Compound; Symmetry; Theory; Calculated energy band gap [eV]; lab value
W3TeSe5; R3m; HSE06; 1.23; -
W2Ni9Pt; I4/mmm; r2SCAN; 0.00; -
Be3Hf2O7; P-421m; DD-r2SCANH with spin-orbit coupling; 6.67; -
Na3CaTi4Si8O24; P2; r2SCAN; 0.16; -
KSnF3; P212121; HSE06; 4.32; -
CuScHf3Ge4Se12; P21; r2SCAN+D4; 1.00; -
CuAlSeS; I212121; HSE06; 2.64; -
CaSi7N10; Pc; an optimally tuned hybrid; 5.98; -
ordered W0.5Mo0.5Se2; Ama2; HSE06; 1.68; W0.5Mo0.5Se2 (monolayer, P63/mmc): optical gap 1.63 eV (monolayer, 12 K, photoluminescence)
GaBAs2; I-42d; HSE06 with spin-orbit coupling; 1.39; -
Hf2N2Te; P21/m; HSE06; 1.77; -
Sr4MnO6; R-3c; PBEsol; 1.99; -